alpha-manganese sulfide [Fm3̄m, No. 225] by SevenNet-0 (machine-learned potential) (remark: not the ground state) => volume 17 Å³/atom; vs measured: volume 17.82 Å³/atom (diffraction)
ordered CdSe₀.₅Te₀.₅ [R3m, No. 160] by PBE => volume 33 Å³/atom